Computed values

Task: estimate the PBE result for O substituting for N (site 10 of 16) in Si5Ge7N16 (P1) (1 in 16).
Answer: a-axis lattice constant 5.882 angstrom, lattice constant b 8.158 angstrom, c-axis length 8.153 angstrom, avg. dopant–NN distance (3 neighbors) 1.935 angstrom and atomic volume change ΔΩ/Ω0 1.728 %

Q: What does PBE+D3 give for LaLuO3(11-20) surface (P3m1) (7.5 Å film)?
A: The electron affinity (EA) is 1.28 eV.

Task: estimate the r2SCAN result for a neutral Fe self-interstitial in Sr2FeH6 (Fm-3m) (36-atom cell).
Answer: maximum host-atom displacement Δr_max 0.143 angstrom

Task: estimate the MACE-MPA-0 (machine-learned potential) result for t-HfO2.
Answer: volume per atom 11.3 Å3/atom
In experiments on HfO2 (P21/c), the volume is 11.53 Å³/atom (diffraction).

Task: estimate the r2SCAN result for WMoC(001) surface (P2_12_12) (12.0 Å film).
Answer: vacuum work function 4.32 eV

Q: What does PBE0@PBE give for HfZrO4 (P2_1/m)?
A: The calculated bandgap energy is 6.97 eV.

Q: What does PBE give for AuAg (R-3m)?
A: The a-axis lattice constant is 2.921 angstrom and the c-axis length is 14.46 angstrom.

Q: What does PBEsol give for Mg4GaBi(11-20) surface (R-3m) (4.7 Å film)?
A: The mean nearest-neighbour distance is 2.703 angstrom, the slab thickness between the outermost nuclei is 3.024 angstrom and the min. internuclear distance is 2.631 angstrom.